AM05 run on orthorhombic FeNiB2 in Amm2, +1% uniaxial strain along [010] finished: net magnetic moment μ = 0.22 Bohr magnetons per atom
DFT (r2SCAN) run on Ba3CaMn4O12 in R32 finished: net magnetic moment μ = 0.61 Bohr magnetons per atom
PBE+U run on orthorhombic Na2CrGeO5 in P2_12_12 finished: net magnetic moment μ = 0.22 Bohr magnetons per atom
DFT-PBE run on rhombohedral Mn3SnN in R-3m, +1% biaxial strain in the (0001) plane finished: net magnetic moment μ = 0.00 Bohr magnetons per atom; vs experiment: unstrained Mn3SnN (perovskite, Pm-3m): saturation moment per atom 0.396 μB (ferromagnetic, per Mn atom)
DFT-PBEsol run on RhCu in P-6m2 finished: net magnetic moment μ = 0.07 Bohr magnetons per atom
DFT-PBEsol run on trigonal Cu2CdSnO4 in P-3m1, -1% uniaxial strain along [1-100] (remark: doubtful) finished: net magnetic moment μ = 0.07 Bohr magnetons per atom
DFT-PBEsol run on FeAg in Cmmm finished: net magnetic moment μ = 1.38 Bohr magnetons per atom
vdW-DF-cx run on hexagonal FeNbAs2Cl2 in P-6m2, +2% biaxial strain in the (0001) plane, other dimensions held finished: net magnetic moment μ = 0.06 Bohr magnetons per atom
SCAN run on Na2CuF4 in P21/c, +1% uniaxial strain along [010] finished: net magnetic moment μ = 0.14 Bohr magnetons per atom
PBE+U run on Mn2CrGaO5 in P63/mmc finished: net magnetic moment μ = 1.44 Bohr magnetons per atom
DFT-PBE run on orthorhombic Fe3NiAs2 in Pmc2_1 finished: net magnetic moment μ = 0.68 Bohr magnetons per atom
PBE0 run on monoclinic MnPS3 in C2/m, +0.75% uniaxial strain along [010] finished: net magnetic moment μ = 0.00 Bohr magnetons per atom
r2SCAN+rVV10 run on cubic TbAu2In in Fm-3m finished: net magnetic moment μ = 1.53 Bohr magnetons per atom
SCAN run on hexagonal PdNi in P-6m2, -1.5% biaxial strain in the (10-10) plane finished: net magnetic moment μ = 0.61 Bohr magnetons per atom
DFT-PBEsol run on hcp Ni in P6_3/mmc finished: net magnetic moment μ = 0.64 Bohr magnetons per atom; vs experiment: Ni (fcc, Fm-3m): saturation moment per atom 0.61 μB (0 K)
DFT-PBEsol run on Fe2AlB2 MAB phase, +1.6% biaxial strain in the (001) plane finished: net magnetic moment μ = 0.49 Bohr magnetons per atom; vs experiment: unstrained Fe2AlB2 (orthorhombic Fe2AlB2 type, Cmmm): saturation moment per atom 0.5 μB (powder, SQUID magnetometry)